How well do first-principles methods describe TiOBr (Pmmn)?

Bulk modulus: calculated: r2SCAN+rVV10 43.2 GPa; rVV10 40.28 GPa; r2SCAN+D4 37 GPa; r2SCAN+U+rVV10 42.2 GPa | expt.: 33.7 GPa (orthorhombic layered oxyhalide, ambient-pressure phase, 300 K, synchrotron x-ray powder diffraction)
Band gap: calculated: HLE17, on the r2SCAN+U+rVV10 structure 0.76 eV; r2SCANh, on the r2SCAN+U+rVV10 structure 1.54 eV; MS2 0.65 eV; PBE 0.00 eV; vdW-DF-cx 0.00 eV; LDA 0.00 eV; PBE0 2.97 eV; LAK 0.55 eV; mTASK, on the r2SCAN+U+rVV10 structure 0.97 eV; PBEsol 0.00 eV; optB86b-vdW 0.00 eV; HSE06 2.19 eV; rev-vdW-DF2 0.00 eV; r2SCAN 0.30 eV | expt.: 1.65 eV (bulk); 2.0 eV (single crystal, transmittance edge)
Volume: calculated: revPBE 24.83 Å³/atom; LDA 16.86 Å³/atom; PBEsol 18.17 Å³/atom; PBE 20.84 Å³/atom; HSE06 21 Å³/atom; MS2 19.88 Å³/atom; rVV10 18.28 Å³/atom; vdW-DF-cx 17.8 Å³/atom; LAK 19.4 Å³/atom; r2SCAN+D4 18.87 Å³/atom; r2SCAN0 19.38 Å³/atom; r2SCAN 19.4 Å³/atom; HSE06+D3 18.07 Å³/atom; vdW-DF3-opt2 17.76 Å³/atom | expt.: 18.77 Å³/atom (diffraction)
Density: calculated: rev-vdW-DF2 4.43 g/cm³; PBE 3.8 g/cm³; HSE06+D3 4.4 g/cm³; r2SCAN+rVV10 4.28 g/cm³; r2SCAN+D3(BJ) 4.463 g/cm³; r2SCAN+U+rVV10 4.22 g/cm³; PBE+D3(BJ) 4.497 g/cm³; r2SCAN+D4 4.22 g/cm³; r2SCAN 4.1 g/cm³ | expt.: 4.22 g/cm³ (293 K, pycnometry); 4.24 g/cm³ (orthorhombic, X-ray diffraction)
Highest zone-center phonon (calculated without LO-TO splitting): calculated: r2SCAN+U+rVV10 578 cm⁻¹ | expt.: 598 cm⁻¹ (single crystal, 100 K, polarized Raman scattering)